First-principles data

We ran DFT-HSE06 on Mn5CoNi in R3m (+2% biaxial strain in the (0001) plane) and found that its calculated bandgap is 0.00 eV.

We ran DFT-HSE06 on chalcopyrite AgGaS2 in I-42d and found that its calculated lowest direct band-gap energy E_dir is 2.274 eV and its directionally averaged hole effective mass (harmonic mean) is 0.564 m_e. Measurements on it find a band gap of 2.7 eV (77 K, photoluminescence excitation).

When chalcopyrite CuBSe2 is calculated with DFT-r2SCAN, the onset energy of strong light absorption (abs. coeff. 10/μm) is 2.716 eV, the optical reflectivity at a wavelength of 589 nm is 29.86 %, the n at 589 nm is 3.409, the absorption index k at 589 nm is 0.002, the n at 193 nm is 2.716 and the absorption index k at 193 nm is 1.721.

When CaLaFe4Ge4 in P4/mmm is calculated with DFT-r2SCAN, the mean atomic volume is 17.8 Å3/atom.

We ran LAK on tetragonal SnTe in No. 139 (with the lattice vectors of PbTe) and found that its calculated lowest direct band-gap energy E_dir is 0.762 eV. Measurements on unstrained SnTe (rock salt, Fm-3m) find a band gap of 0.18 eV.

We ran DFT-r2SCAN on tetragonal Ti2Ag in No. 139 (-0.75% strain applied along the [100] axis) and found that its mean atomic volume is 17.0 Å3/atom.

When trigonal LuCu3P2 in No. 164 is calculated with DFT-PBEsol (remark: without LO-TO splitting), the highest-frequency Γ mode without LO–TO splitting is 318 1/cm.

We ran r2SCAN+SOC on hexagonal InSnCu2 in No. 187 and found that its calculated bandgap is 0.00 eV.